Simulation summary

Within HSE06, Cs2LuAuBr6 in Fm-3m is found to have a heat of formation of -1.60 eV/atom.

Within PBE, MoCr3GaSe8 in Cm is found to have a heat of formation of -0.53 eV/atom.

Within r²SCAN, AcHfTaO6 in P312 is found to have a heat of formation of -3.59 eV/atom.

Within r²SCAN, PdHgO2 in C2/m is found to have a heat of formation of -0.45 eV/atom.

Within r²SCAN, Sn4Ir3Sr in P4/mmm is found to have a heat of formation of -0.38 eV/atom.

Within r²SCAN+rVV10, ZrHfI6 in P31m is found to have a heat of formation of -1.06 eV/atom.

Within r²SCAN+D4, SbBrCl2 in Pnma is found to have a heat of formation of -0.94 eV/atom.

β-SnF2 in P212121 was studied in r²SCAN+rVV10, where its heat of formation equals -2.43 eV/atom. When SnF2 (C2/c) is measured, the formation enthalpy is -672.1 kJ/mol, or -2.322 eV per atom (at 298 K, by solution calorimetry).

AlCs2H5 in P4/mmm was studied in r²SCAN, where its heat of formation equals -0.32 eV/atom.

Bi4Na5Se9 in C2/m was studied in r²SCAN, where its heat of formation equals -0.83 eV/atom.

Ce3Co8P6 in Cmmm was studied in r²SCAN, where its heat of formation equals -0.86 eV/atom.

Within r²SCAN+U, NiLiO2 in I41/amd is found to have a heat of formation of -1.48 eV/atom. When NiLiO2 (R-3m) is measured, the formation enthalpy is -593.2 kJ/mol (powder, 298 K, high-temperature oxide melt drop solution calorimetry).

VCrCl4 in C2/c was studied in r²SCAN+U, where its heat of formation equals -1.48 eV/atom.

KVO(BO3) in P-6 was studied in r²SCAN, where its heat of formation equals -2.48 eV/atom.

S2O2Cl6 in P-1 was studied in r²SCAN+rVV10, where its heat of formation equals -0.59 eV/atom.

K3RuO4 in P-1 was studied in r²SCAN, where its heat of formation equals -1.48 eV/atom.

NiMn2Cl6 in Pnnm was studied in r²SCAN+U, where its heat of formation equals -1.40 eV/atom.

Within r²SCAN+rVV10, TaLu2N3I2 in R3m is found to have a heat of formation of -1.61 eV/atom.

MnCu2Te2 in F-43m was studied in r²SCAN+rVV10, where its heat of formation equals -0.23 eV/atom.

PdCs2ClF5 in I4mm was studied in r²SCAN, where its heat of formation equals -2.19 eV/atom.

Within r²SCAN, FeGdB4 in Cmmm is found to have a heat of formation of -0.54 eV/atom.

PdCs2Cl6 in Fm-3m was studied in r²SCAN+rVV10, where its heat of formation equals -1.53 eV/atom.

Nb2Ni4O9 in C2/c was studied in r²SCAN+U, where its heat of formation equals -2.01 eV/atom.

Within r²SCAN, RhLi4O4 in P42/mnm is found to have a heat of formation of -1.55 eV/atom.